Calculated properties

Q: What does DFT (PBEsol) give for a neutral Al vacancy in In2AlP2Sb (Imm2) (30-atom cell)?
A: The mean outward relaxation of the nearest neighbours around the defect is -0.318 angstrom and the max. displacement of host atoms is 0.610 angstrom.

Task: estimate the DFT (LDA) result for RuTa(11-20) surface (R-3m) (5.8 Å film).
Answer: DOS within ~0.2 eV of EF 1.216 states/eV per atom

Q: What does DFT (PBEsol) give for a neutral Fe-on-Sn antisite in Fe3Sn (Fm-3m) (32-atom cell, Sn-rich)?
A: The E_f is -0.24 eV.

Q: What does DFT (r2SCAN) give for a 2D form of 3R-MoSe2 (3 layers) (remark: doubtful)?
A: The ionization potential (IP) is 5.19 eV.

Task: estimate the HSE06@PBE result for Te2As2S(010) surface (C2/m) (7.7 Å film).
Answer: calculated Eg 1.35 eV

Q: What does LAK give for the (100) surface of NbVO5 (Pmn21) (9.3 Å film)?
A: The ionization potential (IP) is 7.15 eV.

Task: estimate the DFT (LDA) result for MoSSe (P63mc).
Answer: hole eff. mass (directional harmonic avg.) 0.754 m_0

Task: estimate the PET-OMAD-S (machine-learned potential) result for KSn2AsBr2 (P-6m2).
Answer: formation energy per atom -0.77 eV/atom

Q: What does DFT (PBE) give for PbCa2F6(10-10) surface (P-3m1) (7.0 Å film)?
A: The calculated Eg is 4.69 eV.

Q: What does hybrid DFT (HSE06) give for NiS(101) surface (P42/mmc) (8.5 Å film)?
A: The calculated minimum direct band gap is 1.500 eV.

Task: estimate the PBE0@PBE result for a 2D form of orthorhombic GeS (1 layer).
Answer: ionization potential (IP) 5.76 eV
Experimentally, GeS (orthorhombic (GeS-type, Pnma)) has an ionisation energy of 5.7 eV (photoemission).

Task: estimate the revPBE result for marcasite-type NaO2.
Answer: DOS within ~0.2 eV of EF 1.093 states/eV per atom